{"compound": "trigonal ZrSi5C3Ge3", "space_group": "P3m1", "method": "PET-MAD-S 1.6 (machine-learned potential)", "formation energy [eV per atom]": 0.19}
{"compound": "rhombohedral Ti2Nb2CrN5", "space_group": "R-3m", "system": "ordering with R-3m symmetry, 14% of pairs unlike", "method": "DFT (PBEsol)", "density of states within about 0.4 eV of the Fermi level [states/eV per atom]": 0.456, "spin polarisation near the Fermi level [%]": 3.15, "largest spin moment on one atom [μB]": 1.917, "energy relative to the R-3m order with 29% unlike pairs [meV/atom]": 10.30}
{"compound": "Ba2Zn2AsSbF2", "space_group": "P4mm", "method": "DFT (PBEsol)", "formation energy [eV per atom]": -1.86}
{"compound": "orthorhombic HfZrTaO6", "space_group": "Cmcm", "method": "DFT (PBEsol)", "computed band gap [eV]": 0.00}
{"compound": "triclinic C5H5N3O", "space_group": "P-1", "system": "at 6 gigapascals", "experiment": "C5H5N3O (P-1) at ambient pressure: volume = 9.55 Å³/atom (10 K, diffraction)", "method": "rVV10", "volume [Å³ per atom]": 7.7}
{"compound": "tetradymite-type Bi2Se2Te", "system": "[0001] axis strained uniaxially by +2.4%", "experiment": "unstrained Bi2Se2Te (R-3m): volume = 29.43 Å³/atom (diffraction)", "method": "rVV10", "volume [Å³ per atom]": 32.2}
{"compound": "hexagonal TeS", "space_group": "P63/mmc", "method": "DFT (PBEsol)", "computed band gap [eV]": 0.00}
{"compound": "trigonal SrMgZn2In2", "space_group": "P-3m1", "method": "DFT (PBEsol)", "formation energy [eV per atom]": -0.24}
{"compound": "hexagonal La2O2S", "system": "[1-100] axis strained uniaxially by -2%", "method": "HSE06 hybrid DFT", "computed band gap [eV]": 4.01}
{"compound": "cubic NaBaPbNbO6", "space_group": "F-43m", "method": "rev-vdW-DF2", "mean electron effective mass [electron masses]": 0.29}
{"compound": "alpha-Bi2SeO5", "system": "under +3.6% shear between [001] and [100]", "method": "r2SCAN+D3(BJ)", "mean distance to the nearest neighbour [Å]": 1.928, "shortest distance from O to its first shell of neighbours [Å]": 1.695, "longest distance from O to its first shell of neighbours [Å]": 2.451}
{"compound": "cubic HfPdCdAl", "space_group": "F-43m", "method": "HISS", "density of states within about 0.2 eV of the Fermi level [states/eV per atom]": 0.284, "mean Fermi velocity [10⁵ m/s]": 8.429, "shear modulus (Hill average) [GPa]": 25.42, "Young's modulus (Hill average) [GPa]": 71.74, "elastic constant C11 [GPa]": 145.4, "elastic constant C12 [GPa]": 128.8}